Calculations on rhombohedral Lu$_{4}$Ti$_{3}$O$_{12}$ (No. 148) (4 GPa) with r2SCAN yield a calculated energy gap of 3.2 eV.
Calculations on trigonal TaVSn$_{2}$S$_{6}$TeSe (No. 156) (+2.4% biaxial strain parallel to (0001)) with vdW-DF-cx yield a magnetization M of 0.1 μB per atom.
With PBE, we obtain for rhombohedral germanium(II) selenide (remark: doubtful) a hole conductivity effective mass (directional harmonic mean) of 0.217 m0.
Calculations on Nb2TiVO8 (Cmm2) with PBE yield a magnetization M of 0.2 μB per atom.
With PBE, we obtain for rhombohedral MgZn$_{5}$O$_{6}$ (No. 146) (2 GPa) a volume per atom of 12 Å³ per atom.
Calculations on a two-dimensional crystal of TiTaS$_{2}$Te$_{2}$ (under an in-plane biaxial strain of -2%) with PBEsol yield an electron work function of 4.6 eV.
Calculations on cubic ZrAg (No. 221) with PBEsol yield an electronic DOS in a window of about ±0.2 eV centered on the Fermi energy of 1.499 states/eV per atom, a Fermi-surface average of v$_{F}$ of 2.910 10⁵ m/s and a relative total energy (P4/nmm phase taken as zero) of 149.4 meV/atom.
With HSE06@PBE, we obtain for molybdic anhydride-II (+1.6% [010] uniaxial strain, lateral dimensions fixed) a calculated energy gap of 3.4 eV. As measured, unstrained MoO3 (orthorhombic alpha-MoO3, Pnma) has a band gap of 3.2 eV.
Calculations on cubic chromium(II) hydride (No. 225) with PBE (remark: not the ground state) yield an elastic Debye temperature θ$_{D}$ of 814.7 K.
Calculations on monoclinic YAl$_{3}$B$_{2}$N$_{6}$ (No. 8) with PBE yield a calculated smallest valence-to-conduction band gap at the same k-point of 0.994 eV.
With PBE, we obtain for ε-silver vanadium oxide (uniaxial strain ε = +3% along [001]) (remark: doubtful) a hole conductivity effective mass (directional harmonic mean) of 1.930 m0.
Calculations on rhombohedral BiSbSe$_{3}$ (No. 160) (2 GPa) with r2SCAN yield a volumetric strain of -4.570 %.
Calculations on trigonal MgLi$_{2}$SiO$_{4}$ (No. 164) with SevenNet-0 (machine-learned potential) yield an enthalpy of formation of -1.8 eV atom⁻¹.
Calculations on NaCuH2S2 (Pccm) (+1% biaxial strain in the (010) plane) with r2SCAN yield a largest S–ligand distance in the first coordination shell of 1.352 Å.
Calculations on orthorhombic titanium monosilicide (No. 65) with revPBE yield an electronic DOS in a window of about ±0.2 eV centered on the Fermi energy of 0.591 states/eV per atom.
With HSE06@PBE, we obtain for Ca3SnSe4 (Pmmm) a calculated smallest valence-to-conduction band gap at the same k-point of 1.838 eV.
Calculations on D019 Mg$_{3}$Al with LDA (remark: doubtful) yield an electronic DOS in a window of about ±0.2 eV centered on the Fermi energy of 0.465 states/eV per atom.
Calculations on SiC (P-6m2) (+2% uniaxial strain along [1-100]) with LDA yield an E(ε) − E(0) of 7.673 meV/atom and a σ (uniaxial, tension positive) of 9.602 GPa.
Calculations on B-Ta2O5 (C2/c) with r2SCAN yield a calculated smallest valence-to-conduction band gap at the same k-point of 3.791 eV. In the lab, Ta2O5 (Amm2) shows a band gap of 4.0 eV (powder, diffuse reflectance).
Calculations on tetragonal Cs$_{5}$ClBr$_{4}$ (No. 87) with PET-OMat-S (machine-learned potential) yield a volume per atom of 49 Å³ per atom.
With PBEsol, we obtain for tetragonal InAl$_{7}$N$_{8}$ (No. 123) (+3% biaxial strain parallel to (001)) a calculated energy gap of 2.4 eV.
With SevenNet-l3i5 (machine-learned potential), we obtain for TiSn3S8 (R-3m) (+2.25% biaxial strain in the (0001) plane, other dimensions held) an E(ε) − E(0) of 6.256 meV/atom and an average in-plane stress (σ$_{xx}$ + σ$_{yy}$)/2 (tensile > 0) of 1.778 GPa.
With r2SCAN, we obtain for a two-dimensional crystal of H$_{2}$CdO$_{2}$ (under an in-plane biaxial strain of -2%) an E(ε) − E(0) of 4.611 meV/atom and a mean in-plane 2D stress (positive = tensile) of -1.508 N/m.
Calculations on monoclinic MgSn$_{3}$O$_{4}$ (No. 8) with LDA (remark: doubtful: it includes the strain energy of another functional's geometry) yield an enthalpy of formation of -1.7 eV atom⁻¹.
Calculations on hexagonal tungsten monophosphide (No. 187) (uniaxial strain ε = -1% along [11-20]) with PBE yield a volume per atom of 15 Å³ per atom. In the lab, unstrained WP (Pnma) shows a volume of 14.39 Å³/atom (diffraction).
Calculations on trigonal Ir$_{2}$NiGe$_{2}$Si (No. 156) with MACE-MPA-0 (machine-learned potential) (remark: without LO-TO splitting) yield a highest optical phonon frequency at Γ of 309 cm^-1.
Calculations on hexagonal LiRuN (No. 186) with PBE yield an incompressibility of 101 GPa.
With PBE, we obtain for orthorhombic SiGe$_{2}$ (No. 58) an enthalpy of formation of 0.3 eV atom⁻¹.
Calculations on monoclinic Au$_{2}$Ga$_{2}$S$_{3}$Se (No. 6) with PBE+D3(BJ) yield an electronic DOS in a window of about ±0.2 eV centered on the Fermi energy of 0.256 states/eV per atom.
Calculations on monoclinic WSSe (No. 8) (+3% [010] uniaxial strain, lateral dimensions fixed) with HSE06@PBE yield a calculated smallest valence-to-conduction band gap at the same k-point of 1.952 eV. As measured, WSSe (alloy, P63/mmc) has an optical gap of 1.77 eV (1 layer, micro-photoluminescence peak).
With PBEsol, we obtain for rhombohedral KLiBi$_{2}$O$_{6}$ (No. 146) an average electron effective mass of 0.97 m0.
With MACE-MPA-0 (machine-learned potential), we obtain for CdZnS2 (Cm) (-0.5% uniaxial strain along [001]) an E(ε) − E(0) of 0.117 meV/atom and a σ (uniaxial, tension positive) of -0.325 GPa.